Within DFT-PBEsol, VNb intermetallic [Cmmm, No. 65] is found to have a density of states within about 0.2 eV of the Fermi level of 1.539 states/eV per atom, a mean Fermi velocity of 4.155 10⁵ m/s, a shear modulus (Hill average) of 28.76 GPa, a Young's modulus (Hill average) of 82.01 GPa, a Poisson's ratio (Hill average) of 0.426 and a longitudinal speed of sound in a polycrystal of 5.338 km/s. In the lab, VNb (alloy, Im-3m) shows a shear modulus of 39.7 GPa (Hill average of constants from in-situ neutron diffraction), a Young's modulus of 109.7 GPa (Hill average of constants from in-situ neutron diffraction) and a Poisson's ratio of 0.381 (Hill average of constants from in-situ neutron diffraction).
WSi2C3 [Imm2] (+1.5% uniaxial strain along [001], other dimensions held) was studied in DFT-PBEsol, where its density of states within about 0.2 eV of the Fermi level equals 0.483 states/eV per atom, its energy relative to the unstrained cell equals 2.635 meV/atom and its uniaxial stress, positive in tension equals 5.035 GPa.
AlVO4 (aluminum vanadium oxide) [Fd-3m, No. 227] was studied in DFT-PBEsol, where its mean electron effective mass equals 2.73 m_e.
Within DFT (r2SCAN), Au2CrO2 [P-3m1] (-1% biaxial strain in the (0001) plane) is found to have a spin polarisation near the Fermi level of 86.11 %, a largest spin moment on one atom of 2.392 μB, an energy relative to the unstrained cell of 2.539 meV/atom and a mean in-plane stress, positive in tension of -3.152 GPa.
Within DFT (r2SCAN), CsNaPH [P3m1, No. 156] is found to have a volume of 27.6 Å³/atom.
NdHI2 [P63/mmc, No. 194] was studied in HSE06+D3(BJ) (remark: doubtful: the cells may be in different spin or electronic states, so their differences needn't come from the stated change), where its largest spin moment on one atom equals 2.924 μB.
Bi4TeSO12 [C222, No. 21] was studied in DFT (r2SCAN), where its mean distance from S to its 4 nearest neighbours equals 1.492 Å.
TiNiCuAl intermetallic [F-43m, No. 216] was studied in DFT (r2SCAN), where its calculated band gap equals 0.00 eV.
ScGaCO [R-3m, No. 166] was studied in SevenNet-0 (machine-learned potential), where its shear modulus (Hill average) equals 75.47 GPa, its Young's modulus (Hill average) equals 193.9 GPa, its elastic constant C11 equals 295.2 GPa, its elastic constant C12 equals 109.6 GPa, its elastic constant C13 equals 88.95 GPa and its elastic constant C33 equals 207.6 GPa.
Within mBJ, Ba2GaVO6 (barium gallium vanadium oxide) [Fm-3m, No. 225] (remark: doubtful) is found to have a hole mass (harmonic mean over directions) of 1.523 m_e.
Within DFT-PBEsol, Ag4InGaO8 [I-4] (remark: doubtful: the cell and its end members may not have kept one structure) is found to have an energy of mixing from Ag2InO4 and Ag2GaO4 in the I41/a structure of 12.35 meV/atom.
Ba4Sr2ZrO8 (barium strontium zirconium oxide) [I4/mmm, No. 139] was studied in r²SCAN+D3(BJ), where its static dielectric constant equals 30.4.